{"formula": "Mg5Y", "sg": "P2/m", "xc": "HSE03", "volume per atom [Å^3/atom]": 24.6}
{"formula": "BaIr2Cu", "sg": "Cm", "xc": "SevenNet-l3i5 (machine-learned potential)", "volume per atom [Å^3/atom]": 22.4}
{"formula": "HfVF6", "sg": "Fm-3m", "xc": "DFT (PBEsol)", "volume per atom [Å^3/atom]": 16.5, "lab value": "volume = 16.25 Å³/atom (diffraction)"}
{"formula": "Ag3Tl2BiO6", "sg": "C2/m", "case": "+0.8% biaxial strain in the (100) plane", "xc": "DFT (PBEsol)", "volume per atom [Å^3/atom]": 16.8}
{"formula": "ZrV4W", "sg": "F-43m", "case": "P = 6 GPa", "xc": "optB88-vdW", "volume per atom [Å^3/atom]": 14.8}
{"formula": "SrCdAsI", "sg": "R-3m", "case": "-2% equibiaxial strain in (0001)", "xc": "HSE06+D3(BJ)", "volume per atom [Å^3/atom]": 29.9}
{"formula": "RbBrF2", "sg": "P63/mmc", "case": "-2% biaxial strain in the (0001) plane", "xc": "HSE06 hybrid DFT", "volume per atom [Å^3/atom]": 27.4}
{"formula": "ordered Hf0.75Ti0.25N", "sg": "Pmmm", "xc": "r2SCAN+rVV10", "volume per atom [Å^3/atom]": 11.1}
{"formula": "FeAsS", "sg": "P2_1/c", "case": "P = 1.5 GPa", "xc": "PET-OMAD-S (machine-learned potential)", "volume per atom [Å^3/atom]": 13.8, "lab value": "FeAsS (P21/c) at ambient pressure: volume = 14.62 Å³/atom (diffraction)"}
{"formula": "TiW2Mo2C5", "sg": "P3m1", "xc": "MACE-MPA-0 (machine-learned potential)", "volume per atom [Å^3/atom]": 10.4}
{"formula": "SrCa3Ge2O8", "sg": "Pm", "xc": "DFT-LDA", "volume per atom [Å^3/atom]": 11.9}
{"formula": "TaNO", "sg": "I41md", "case": "-0.75% biaxial strain in the (001) plane", "xc": "DFT (PBEsol)", "volume per atom [Å^3/atom]": 13.0, "lab value": "unstrained TaNO (P21/c): volume = 10.76 Å³/atom (diffraction)"}
{"formula": "Ga4AlAs3Sb2", "sg": "R3m", "case": "-1.2% equibiaxial strain in (10-10)", "xc": "r2SCAN meta-GGA", "volume per atom [Å^3/atom]": 24.7}
{"formula": "ZrSn3S7Se", "sg": "P3m1", "xc": "PET-MAD-S 1.6+D3(BJ) (machine-learned potential)", "volume per atom [Å^3/atom]": 23.2}
{"formula": "Rb2BaCd2O4", "sg": "C2/m", "xc": "DFT (PBEsol)", "volume per atom [Å^3/atom]": 20.7}
{"formula": "CaScS2", "sg": "R-3m", "xc": "rev-vdW-DF2", "volume per atom [Å^3/atom]": 19.7}
{"formula": "Ti2MoZn3", "sg": "P4/mmm", "xc": "SevenNet-0 (machine-learned potential)", "volume per atom [Å^3/atom]": 15.0}
{"formula": "CsScS2O8", "sg": "P-3m1", "xc": "DFT-LDA", "volume per atom [Å^3/atom]": 16.0}
{"formula": "TiNbSe4", "sg": "P2/m", "xc": "optB88-vdW", "volume per atom [Å^3/atom]": 22.7}
{"formula": "NbCoSn", "sg": "F-43m", "xc": "HSE06 hybrid DFT", "volume per atom [Å^3/atom]": 17.0, "lab value": "volume = 17.53 Å³/atom (diffraction)"}
{"formula": "KAcPH", "sg": "P4/nmm", "xc": "r2SCAN meta-GGA", "volume per atom [Å^3/atom]": 23.3}
{"formula": "ZrMoTi2Si4", "sg": "Pm", "xc": "PET-OMAD-S (machine-learned potential)", "volume per atom [Å^3/atom]": 15.0}
{"formula": "Pd2NiSn", "sg": "P4/mmm", "xc": "r2SCAN meta-GGA", "volume per atom [Å^3/atom]": 14.9}
{"formula": "Ti3Ir2Pt", "sg": "P4/mmm", "case": "-1.2% equibiaxial strain in (001)", "xc": "r2SCAN meta-GGA", "volume per atom [Å^3/atom]": 14.8}
{"formula": "Zn4SSe2Te", "sg": "I-42m", "xc": "r2SCAN meta-GGA", "volume per atom [Å^3/atom]": 23.2}
{"formula": "Ca2MgTe3", "sg": "P-3m1", "xc": "r2SCAN meta-GGA", "volume per atom [Å^3/atom]": 30.4}
{"formula": "luzonite Ga3AlAs4", "sg": "P-43m", "xc": "PBEsol+SOC", "volume per atom [Å^3/atom]": 22.7}
{"formula": "KHI2", "sg": "I4/mcm", "case": "+3% equibiaxial strain in (001)", "xc": "r2SCAN meta-GGA", "volume per atom [Å^3/atom]": 36.3}
{"formula": "AgSe2O5", "sg": "C2/c", "xc": "LDA+U", "volume per atom [Å^3/atom]": 12.9}
{"formula": "Li3BrICl", "sg": "Cc", "case": "-0.75% biaxial strain in the (100) plane", "xc": "DFT (PBEsol)", "volume per atom [Å^3/atom]": 24.9}
{"formula": "Al2GaP3Ge3S3", "sg": "P31m", "xc": "HSE06+D3(BJ)", "volume per atom [Å^3/atom]": 21.0}
{"formula": "MgSc2N", "sg": "P6_3/mmc", "xc": "r2SCAN meta-GGA", "volume per atom [Å^3/atom]": 17.8}